As measured, Ga2ZnO4 (Fd-3m) has a density of 6.1544 g/cm³. According to r²SCAN+rVV10, Ga₂ZnO₄ spinel (spin-paired calculation) has a D_calc of 6.23 g/cm³ and a cohesive energy (E_coh) of 4.81 eV/atom.

According to the study of doping limits (r²SCAN, against HSE06's band edges), NdTa3O9 (P21/m) has a p-type Fermi level limit above Ev of 2.22 eV.

In experiments on Ba2YTaO6 (Fm-3m), the band gap is 4.6 eV (powder, diffuse reflectance). At the HSE06 hybrid DFT level, Ba2YTaO6 (I4/m) shows a computed band gap of 5.08 eV.

According to r2SCAN meta-GGA, Ga₂Cu₉Ca (I4₁/amd, #141) has a shear modulus G of 36 GPa and an elastic modulus of 99 GPa.

According to r²SCAN+rVV10, MnCd₂Te₃ (P3m1, #156) (face: (0 1 4)) has a surface energy weighted by Wulff facet area fractions of 0.42 J/m2 and an equilibrium crystal shape (ECS) flatness of 1.

According to HSE06 hybrid DFT, α-ZnP₂ (P4₃2₁2, #96) has a Nv*K* for holes (HSE06) of 4.4, a smallest eigenvalue of the HSE06 hole effective mass tensor of 0.40 m0, a largest principal hole effective mass (HSE06) of 0.82 m0, a minimum vertical separation between the two highest valence bands near the VBM (HSE06) of 0.00 eV, an assured Nv*K* for holes (HSE06) of 4.4 and an assured hole DOS mass mdh calculated with the HSE06 hybrid functional of 1.63 m0.

At the r²SCAN+rVV10 level, K2MgBr4 (I4/mmm) shows a computed band gap of 4.53 eV.

According to r2SCAN meta-GGA, VSn₆La₁₇O₃₆ (P1, #1) (remark: the magnetic order is undecided) has a largest atom-resolved magnetic moment of 1.44 μB, a saturation magnetisation μ_0M_s of 0.02 T and an energetic preference for ferromagnetism over the lowest-lying alternative ordering of 0.0 meV per magnetic atom.

According to r2SCAN meta-GGA, a dilute W impurity in alpha-V₂C has an enthalpy of solution of W of 0.14 eV, a dissolution energy of tungsten at saturation of 0.17 eV and a W-induced volume change per dopant atom of 2.4 Å3.

At the r2SCAN meta-GGA level, the (201) surface of Y3Se2 (Pnma) shows a surface energy σ of 0.79 J/m2.

According to RPBE, HfSc₂N₃ (I4/mmm, #139) (remark: +1.01 eV on another face) has a RPBE adsorption energy of N of 0.72 eV.

When Mg0.25Zn0.75S (alloy, P63mc) is measured, the band gap is 3.95 eV (film, 300 K, optical transmission). At the HSE06 hybrid DFT level, ordered Mg₀.₂₅Zn₀.₇₅S (P-43m, #215) shows a computed direct gap Eg^dir of 3.63 eV.

At the r²SCAN+U level, NiCaP₂O₇ (P-1, #2) shows a largest atom-resolved magnetic moment of 1.75 μB, a saturation magnetisation μ_0M_s of 0.00 T and an energetic preference for ferromagnetism over the lowest-lying alternative ordering of -2 meV per magnetic atom.

At the r²SCAN+rVV10 level, GeNbSe₆ (C2/m, #12) shows a largest atom-resolved magnetic moment of 0.33 μB, a saturation magnetisation μ_0M_s of 0.00 T, a modulus of the electron spin polarization P(EF) of 0.00 % and an energetic preference for ferromagnetism over the lowest-lying alternative ordering of -7 meV per magnetic atom.

At the RPBE level, Zn₄Mg₆Ba(10-10) surface (P-6m2, #187) (remark: on the Ba side of (10−10), C next to Ba, H to Ba, Mg and Zn) shows a DFT-RPBE energy of side-by-side CH₄ dissociation products of 0.68 eV.

At the r2SCAN meta-GGA level, AlInBa₂O₅ (P6₃/mmc, #194) shows a total magnetic moment per atom of 0.00 Bohr magnetons per atom.

According to r²SCAN+rVV10, the (331) surface of In7GaP8 (F-43m) (remark: may be polar) has a surface energy σ of 1.04 J/m2.

At the r²SCAN+rVV10 level, Hg8Zn3VSe12 (P1) shows a ΔHf of -0.40 eV/atom.

According to HSEsol, Sn₄Ca₇SrSe₁₆ (C2/m, #12) has a D_calc of 4.39 g/cm³ and an energy above the convex hull of competing phases of 48 meV/atom.

According to r2SCAN meta-GGA, Y4UPd15 (P4/mmm) has a ΔHf of -0.85 eV/atom.

Experimentally, SiP2O7 (P21/c) has a volume of 10.88 Å³/atom (diffraction). At the r²SCAN+rVV10 level, SiP₂O₇ (P6₃/m, #176) shows an atomic volume of 11.4 Å3/atom.

According to r2SCAN meta-GGA, LaTaSi3 (P63/mmc) has a ΔHf of -0.64 eV/atom.

According to r2SCAN meta-GGA, V6CoGe (Pm-3) has a largest atom-resolved magnetic moment of 1.02 μB, a saturation magnetisation μ_0M_s of 0.00 T, a modulus of the electron spin polarization P(EF) of 0.00 % and an energetic preference for ferromagnetism over the lowest-lying alternative ordering of -18 meV per magnetic atom.

According to r2SCAN meta-GGA, ZnAg₂SiSeS₃ (Cm, #8) has a D_calc of 4.67 g/cm³, an energy above the convex hull of competing phases of 46 meV/atom and a cohesive energy (E_coh) of 3.45 eV/atom.

According to r²SCAN+rVV10, the (110) surface of monoclinic Cu2GeS3 (Cc) has a surface energy σ of 0.61 J/m2.

At the the study of doping limits (r²SCAN+rVV10, against HSE06's band edges) level, In₂Ca₅Sb₆ (Pbam, #55) shows an n-type dopability limit below the conduction-band minimum (CBM) of -0.32 eV and a p-type Fermi level limit above Ev of -0.57 eV.

According to r2SCAN meta-GGA, WCe₂C₂ (P4₂/mnm, #136) has an atomic volume of 16.8 Å3/atom.

According to r2SCAN meta-GGA, IrGe₄(10-12) surface (P3₁21, #152) has a work function Φ of 4.57 eV.

At the r²SCANh level, Mg7Zn16BeS24 (Pm) shows an atomic volume of 20.2 Å3/atom.

At the TDDFT on the F centre (PBE0, in an embedded cluster) level, MgRb₄Cl₆ (R-3c, #167) shows a mean F-band absorption energy E_abs from time-dependent DFT of 2.57 eV, a photon energy hν of the lowest F-centre band component (TDDFT) of 2.29 eV and a F-band splitting from TDDFT of 0.59 eV.

At the r2SCAN meta-GGA level, NiZnSb2 (P-3m1) shows a shear modulus G of 40 GPa and an elastic modulus of 103 GPa.

According to r2SCAN meta-GGA, Ru₄TaSc₃(001) surface (I4/mmm, #139) has a work function Φ of 2.76 eV.